First-principles data

| Crystal | Symmetry | System | Method | Remark | ω_max(Γ) [cm-1] | observed |
|---|---|---|---|---|---|---|
| hexagonal Zn4InAlO7 | #194 | - | SevenNet-l3i5 (machine-learned potential) | without LO-TO splitting | 628 | - |
| MgPb2TeO6 | Fm-3m | - | r2SCAN | without LO-TO splitting | 770 | highest zone-centre phonon 761 cm⁻¹ (powder, Raman) |
| hexagonal molybdenum(IV) telluride | - | P = 0.5 GPa | rev-vdW-DF2 | without LO-TO splitting | 286 | MoTe2 (P63/mmc) at ambient pressure: highest zone-centre phonon 290 cm⁻¹ (micro-Raman) |
| orthorhombic Cu3PBi | #25 | - | PBE | without LO-TO splitting | 350 | - |